hexagonal ReMo3Se8 (No. 187) by GFN1-xTB (tight binding) (remark: doubtful: it relaxed to a cell whose proportions differ from the given one's by over 8%) → volume 19.9 Å³/atom
triclinic CuAgGeS2Te (No. 1) by MACE-MPA-0 (machine-learned potential) → volume 23.6 Å³/atom
hexagonal ordered Mo0.4W0.6N (No. 187) by GGA-PBEsol → volume 10.0 Å³/atom
triclinic ordered Si0.625Ge0.375 (No. 1) by HISS+SOC → volume 18.9 Å³/atom
Mg5Se2STe2 (Cm) by PET-MAD-S 1.6 (machine-learned potential) → volume 28.2 Å³/atom
Nb2Pt (I4/mcm), -0.8% biaxial strain in the (001) plane by HSE → volume 17.3 Å³/atom
monoclinic MgGe4O9 (No. 5) by HISS → volume 11.4 Å³/atom
monoclinic ordered Ga0.25Sc0.25In0.5N (No. 8) by r2SCAN+rVV10 → volume 11.5 Å³/atom
B1 CsF, +0.8% [001] uniaxial strain by r²SCAN → volume 27.3 Å³/atom [observed: unstrained CsF (Fm-3m): volume 27.11 Å³/atom (diffraction)]
LiO (Pnma) by r²SCAN → volume 8.0 Å³/atom [observed: LiO (P63/mmc): volume 8.47 Å³/atom (diffraction)]
tetragonal NaLiSrSiO4 (No. 82) by AM05 → volume 12.1 Å³/atom
trigonal GeTe2 (No. 164) by optB88-vdW → volume 28.7 Å³/atom